| Crystal | Space group | System | Theory | Remark | Theoretical lowest direct band-gap energy E<sub>dir</sub> [eV] | experiment |
|---|---|---|---|---|---|---|
| wurtzite AlAs | P6<sub>3</sub>mc | - | r2SCAN+D3(BJ) | - | 2.281 | AlAs (F-43m): smallest direct gap = 3.1 eV (0 K, at zone centre) |
| wurtzite BP(10-10) surface | - | 8.3 Å film | PBE+D4 | - | 1.834 | BP (F-43m): smallest direct gap = 4.25 eV (film, photo- and electroreflectance) |
| InBP<sub>2</sub> | R3m | - | PBE | doubtful: the gap is so narrow that the bands may be crossed or inverted | 0.192 | - |
| In<sub>4</sub>Ga<sub>2</sub>TeSe<sub>5</sub> | Cm | - | optB88-vdW | doubtful: the gap is so narrow that the bands may be crossed or inverted | 0.172 | - |
| Sb4Se3Te3 | C2/m | (010) surface, 4.1 Å film | PBE | - | 1.357 | - |
| SnSiO<sub>4</sub>(110) surface | C222<sub>1</sub> | 5.1 Å film | PBE0@PBE | - | 5.421 | - |
| scheelite-type NaO4I | I41/a | (001) surface, 5.9 Å film | SCAN | - | 2.945 | - |
| HgTe | - | slab model of the (110) surface, about 7 Å thick, with Se for the outermost Te | HSE06@PBE | - | 0.985 | - |
| tetragonal SrTiO<sub>3</sub>(100) surface | I4/mcm | 5.5 Å film | PBE | - | 3.181 | bulk SrTiO3 (I4/mcm): band gap = 3.2 eV (single crystal, 4.2 K, spectroscopic ellipsometry) |
| CdZn<sub>2</sub>S<sub>2</sub>Se(100) surface | I-4m2 | 5.9 Å film | HSE06@PBE | - | 2.812 | - |
| orthorhombic YbH<sub>2</sub> | - | - | PBEsol | 4f levels left out | 3.745 | - |
| GaAlO<sub>3</sub> | R-3 | - | HSE06@PBE | - | 5.555 | GaAlO3 (alloy, R-3c): band gap = 6.45 eV (film, XPS energy-loss onset) |
| MgHg<sub>4</sub>Te<sub>5</sub>(100) surface | I-4m2 | 4.6 Å film | PBE | - | 1.752 | - |
| WTe<sub>2</sub> | R3m | - | PBE0@PBE | - | 2.149 | - |
| B<sub>2</sub>NAs(010) surface | Cm | 5.6 Å film | PBE | - | 1.265 | - |
| Cd<sub>5</sub>S<sub>3</sub>Se<sub>2</sub>(100) surface | I-4m2 | 8.4 Å film | LDA | - | 1.516 | - |